## W₄Ag (I4/m)
rev-vdW-DF2 results
calculated band gap: 0.00 eV

## Fe₂S₃ (C2/m)
HSE06 results
remark: doubtful: the cell isn't fully relaxed
DOS near E_F (about ±0.2 eV): 0.168 states/eV per atom
spin polarisation in the vicinity of the Fermi level: 100 %
largest atomic spin magnetic moment: 3.508 Bohr magnetons

## NbMoSe₄ (P-3m1)
HSE06+D3(BJ) results
calculated band gap: 0.00 eV

## SbTaO4 (Cmc21)
HSE06 results
calculated band gap: 3.85 eV
experiment: SbTaO4 (phase not stated): band gap 3.7 eV (powder)

## Be₂Zn₂STe₃ (R3m)
GAM results
bulk modulus B_0: 46 GPa

## Lu₃O (P6₃22)
PBEsol results
remark: without LO-TO splitting
ω_max(Γ): 321 cm^-1

## Sc₂AlSi₂ (Immm)
MACE-MPA-0 (machine-learned potential) results
bulk modulus B_0: 99 GPa

## CdIn₂O₄ (R3m)
r2SCAN results
volume: 13.9 Å³/atom
experiment: CdIn2O4 (Fd-3m): volume 13.75 Å³/atom (diffraction)

## DyNi₂Pb (Fm-3m)
r2SCAN results
volume: 17.3 Å³/atom

## NaAc2FeS6 (Fm-3m)
PBEsol results
net spin moment: 0.27 μB per atom

## Mg2Cd2ZnTe5 (R3m)
r2SCAN results
D_calc: 6.107 g/cm^3
average nearest-neighbor distance: 2.963 Å
a-axis lattice constant: 4.214 Å
lattice parameter c: 51.82 Å
Te-site bond length averaged over the 6 nearest neighbours: 2.984 Å

## Hf₃S₄Te₂ (P-3m1)
MS-PBEl results
remark: doubtful: it includes the strain energy of another functional's geometry
formation enthalpy: -1.30 eV/atom